According to MS-B86bl, LaGa4 (I4/mmm) has a ΔHf of -0.56 eV/atom.

According to r2SCAN-L, Cs2AuF (R-3m, no. 166) has a ΔHf of -1.53 eV/atom.

At the MS-B86bl level, Ni2CuAl (I4/mmm, no. 139) shows a ΔHf of -0.41 eV/atom. Measurements on Ni2CuAl (alloy, Pm-3m) find a formation enthalpy of -155.6 kJ/mol (high-temperature direct reaction calorimetry).

According to r2SCAN, CuGeNO (Pmmn, no. 59) has a ΔHf of -0.26 eV/atom.